Computed values

Compound  Symmetry  Case  Functional  Remark  Result  measured
SiS2  P3221  -  PET-OMAD-S+D3(BJ) (machine-learned potential)  -  V/N 20 A^3/atom  SiS2 (I-42d): volume 21.34 Å³/atom (diffraction)
fcc Ti  -  (001)-oriented surface, film thickness 8.2 Å  PBE  -  average nearest-neighbor distance ⟨dNN⟩ 2.757 Å; vertical distance between the film's topmost and bottommost nuclei 6.212 Å; min. internuclear distance 2.757 Å  -
SnSiC2  P3m1  neutral Sn vacancy (site 2 of 3), 36-atom cell, from the pure elements  PBEsol  -  formation enthalpy 5.9 eV  -
Ta4Zn5  I4/mmm  neutral Zn vacancy (14-fold site), 27-atom host supercell  PBE  -  N(E) within ~0.4 eV of EF 0.555 states/eV per atom  -
ZrSiC2  P63mc  (11-20) surface, 8.2 Å film  HSE06@PBE  -  computed minimum direct energy gap 1.760 eV  -
HgS  P63mc  neutral Hg vacancy (site 3 of 3), 36-atom host supercell  revPBE  doubtful  net μ_spin per cell 0.452 Bohr magnetons; maximum atom-resolved spin moment 0.068 Bohr magnetons  -
CdSiP2  R3m  (11-20)-oriented surface, film thickness 5.9 Å  PBEsol  -  work function φ 5.3 eV  -
GeSiO4  P2/c  (001)-oriented surface, film thickness 4.7 Å  HSE06@PBE  -  computed minimum direct energy gap 5.865 eV  -
HfZr2VSe8  C2/m  two-dimensional crystal, 1-layer  SevenNet-l3i5 (machine-learned potential)  doubtful: it includes the strain energy of another functional's geometry  E_f -1.1 eV/atom  -
ScP  P63/mmc  (11-20)-oriented surface, film thickness 9.2 Å  r2SCAN  -  N(E) within ~0.2 eV of EF 0.188 states/eV per atom  -
cubic AlP  -  -  PET-OMAD-S+D3(BJ) (machine-learned potential)  -  V/N 20 A^3/atom  -
LiCa3MgB3N6  R-3m  -  PET-OMat-S (machine-learned potential)  -  V/N 12 A^3/atom  -
SnSiO4  P-421m  (100)-oriented surface, film thickness 6.8 Å  PBE  -  conduction band minimum below the vacuum level 5.7 eV  -
rutile HfO2  P42/mnm  (001)-oriented surface, film thickness 6.4 Å  revPBE  -  conduction band minimum below the vacuum level 1.9 eV  HfO2 (phase not stated): electron affinity 2.5 eV
Cd2Hg2MgZnTe6  C2  -  r2SCAN  -  electron effective mass 0.08 m₀  -
Sc2InN3  P-3m1  -  r2SCAN  -  V/N 12 A^3/atom  -